Computed values

We ran PET-OMAD-S (machine-learned potential) on GaInSc2N4 (space group C2) and found that its energy relative to the Pmm2 ordering is 6.636 meV atom⁻¹. We ran RPBE on Ta3HfC4 (space group Pm-3m) (remark: without LO-TO splitting) and found that its highest phonon wavenumber at q = 0 (without LO–TO splitting) is 638 cm⁻¹. When WMoS4 (space group P-6m2) (at 1.5 GPa) is calculated with r2SCAN+D3(BJ), the ε∞ (isotropic average) is 12.11. When NiTiSi4 (space group Amm2) (at 5 GPa) is calculated with GGA-PBEsol, the cell volume per atom is 12.6 Å³ per atom. When ZrTiO4 (space group Cmmm) (+1% biaxial strain in the (001) plane) is calculated with rigid-ion Morse (force field), the cell volume per atom is 11.8 Å³ per atom. We ran DFT-LDA on K3As (tripotassium arsenide) (space group Fm-3m) (remark: without LO-TO splitting) and found that its highest phonon wavenumber at q = 0 (without LO–TO splitting) is 133 cm⁻¹. We ran EAM (force field) on CoPtNi2 (space group R3m) (remark: without LO-TO splitting) and found that its highest phonon wavenumber at q = 0 (without LO–TO splitting) is 299 cm⁻¹. When In4NPAs2 (space group P1) (P1 order with 50% unlike pairs) is calculated with PET-OMat-S (machine-learned potential), the E_rel (reference: Cm ordering, 46% unlike pairs) is -8.204 meV atom⁻¹. When CoPd (space group P3m1) is calculated with GGA-PBEsol, the calculated band-gap energy is 0.00 eV. Measurements on Pd0.5Co0.5 (alloy) find a band gap of 0 eV (metallic, no gap). We ran GGA-PBEsol on PtHfSe2Te2 (space group P2/m) and found that its cell volume per atom is 24.3 Å³ per atom. We ran optB88-vdW on rocksalt thallium monoiodide and found that its cell volume per atom is 43.1 Å³ per atom. Experiment gives TlI (Pm-3m) a volume of 36.99 Å³/atom (diffraction). When Ta2NaKO6 (space group P4/mmm) (+1.2% biaxial strain in the (110) plane) is calculated with PBE0@PBE, the calculated band-gap energy is 4.55 eV. We ran GGA-PBE on tetragonal PbTiO3 (space group P4mm) (remark: doubtful: it includes the strain energy of another functional's geometry) and found that its relative energy vs. the Pm-3m polymorph is -32.28 meV atom⁻¹. We ran PET-OMAD-S (machine-learned potential) on Y6InAlN8 (space group C2/m) (+1.5% uniaxial strain along [100], other dimensions held) (remark: without LO-TO splitting) and found that its highest phonon wavenumber at q = 0 (without LO–TO splitting) is 593 cm⁻¹. We ran r2SCAN meta-GGA on La2YLuO6 (space group P3m1) and found that its formation energy from the elements is -3.79 eV/atom. When BaSiSb2 (space group P3m1) is calculated with GGA-PBE, the density of states within about 0.2 eV of the Fermi energy is 0.868 states/eV per atom and the average Fermi velocity is 3.385 10⁵ m/s. When Hg3K2Ge2S8 (space group C2) (-3% uniaxial strain along [100]) is calculated with HSE06@PBE, the calculated minimum vertical band gap is 3.046 eV. When 1T-PtSe2 (space group P-3m1) (-2% biaxial strain in the (0001) plane) is calculated with PBE+D3(BJ) (remark: without LO-TO splitting), the highest phonon wavenumber at q = 0 (without LO–TO splitting) is 220 cm⁻¹. When tetragonal SrSnO3 (space group I4/mcm) is calculated with r2SCAN meta-GGA (remark: doubtful: it includes the strain energy of another functional's geometry), the relative energy vs. the Pnma polymorph is 5.55 meV atom⁻¹. When Na2Mg3P2S (space group P4/mmm) (-0.8% biaxial strain in the (001) plane) is calculated with SevenNet-0 (machine-learned potential), the cell volume per atom is 19.1 Å³ per atom. We ran WC on PbMgO2 (space group P4/nmm) (-1.6% uniaxial strain along [001]) and found that its calculated minimum vertical band gap is 1.788 eV. We ran GGA-PBEsol on M'-type yttrium orthotantalate and found that its formation energy from the elements is -3.37 eV/atom. Measurements on it find a formation enthalpy of -2067 kJ/mol (M' monoclinic, powder, 298 K, oxide melt solution calorimetry with literature oxide enthalpies). When VNbTa (space group Imma) is calculated with GGA-PBE, the density of states within about 0.2 eV of the Fermi energy is 0.994 states/eV per atom. We ran GGA-PBE on MnTe (manganese monotelluride) (space group P63/mmc) (at 1 GPa) (remark: doubtful) and found that its density of states within about 0.2 eV of the Fermi energy is 0.368 states/eV per atom.